formula & symmetry & theory & atomic volume [Å3/atom] & expt. \\
\hline
double perovskite Ba2MgWO6 & Fm-3m & r2SCAN & 13 & volume = 13.35 Å³/atom (diffraction) \\
Fe₆Ga & R3̄m, no. 166 & r2SCAN & 12 & - \\